First-principles data

When Pt5AgCu3Al3 [P2/m] is calculated with EAM (force field) (remark: doubtful: it relaxed to a cell whose proportions differ from the given one's by over 8%), the volume per atom is 14.2 Å^3/atom. We ran PBEsol on NbTa2C3 [P-62m, hexagonal] (at 10 GPa) and found that its volume per atom is 11.0 Å^3/atom. When Ta4Ru2N3 [C2/m, monoclinic] is calculated with MACE-MPA-0 (machine-learned potential), the volume per atom is 12.7 Å^3/atom. We ran PBEsol on Hf3TiB4 [Cmmm] (at 9 GPa) and found that its volume per atom is 12.6 Å^3/atom. When MnZnO2 [P3m1] (+1.5% biaxial strain in the (0001) plane) is calculated with PBEsol, the volume per atom is 12.6 Å^3/atom. We ran MACE-MPA-0+D3(BJ) (machine-learned potential) on CdZnSe2 [R3m, rhombohedral] and found that its volume per atom is 25.7 Å^3/atom. When TiCoPtAl [P4mm, tetragonal] is calculated with PBEsol, the volume per atom is 13.5 Å^3/atom. We ran r2SCAN+rVV10 on In2B3N3As2 [R3m, rhombohedral] (at 3 GPa) and found that its volume per atom is 12.5 Å^3/atom. In experiments on unstrained SiSe2 (Ibam), the volume is 28.25 Å³/atom (diffraction). When SiSe2 [Ibam, orthorhombic] (+0.75% biaxial strain in the (100) plane) is calculated with LDA, the volume per atom is 26.6 Å^3/atom. When TiPt3S6Se2 [P3m1] (+2.4% biaxial strain in the (0001) plane) is calculated with PBE+D3(BJ), the volume per atom is 18.8 Å^3/atom. We ran PBE+D3(BJ) on In8Se3S [P3m1, trigonal] and found that its volume per atom is 26.1 Å^3/atom. When RuCo3Si8 [Cmmm, orthorhombic] (at 2.5 GPa) is calculated with PBEsol, the volume per atom is 13.0 Å^3/atom.